Computed values

Compound & Symmetry & Method & Remark & Top optical phonon [cm-1] & experiment \\
\hline
Bi2SeS2 & R-3m, #166 & r²SCAN+rVV10 & without LO-TO splitting & 260 & - \\
LiSc2H3O2 & R3m, #160 & DFT (r2SCAN) & without LO-TO splitting & 1418 & - \\
TiRuTe & F-43m, #216 & DFT (r2SCAN) & without LO-TO splitting & 232 & - \\
NaNdTi2O6 & Cmcm, #63 & DFT (r2SCAN) & without LO-TO splitting & 829 & - \\
LiCuZnS2 & P3m1, #156 & DFT (r2SCAN) & without LO-TO splitting & 310 & - \\
Pb2MgWO6 & R3 & hybrid DFT (HSE06) & without LO-TO splitting & 842 & - \\
TiOF2 & Pm & hybrid DFT (HSE06) & without LO-TO splitting & 1010 & - \\
SbAsTe2I2 & P3m1, #156 & r²SCAN+rVV10 & without LO-TO splitting & 207 & - \\
KSc2AsS2 & P-3m1, #164 & DFT (r2SCAN) & without LO-TO splitting & 348 & - \\
Rb2AgRhI6 & P-3m1, #164 & r²SCAN+rVV10 & without LO-TO splitting & 195 & - \\
xenotime erbium phosphate & - & DFT (r2SCAN) & without LO-TO splitting & 1066 & highest zone-centre phonon = 1060 cm⁻¹ (single crystal, 295 K, polarised Raman scattering) \\
Li2ScZrN3 & R3m & DFT (r2SCAN) & without LO-TO splitting & 658 & - \\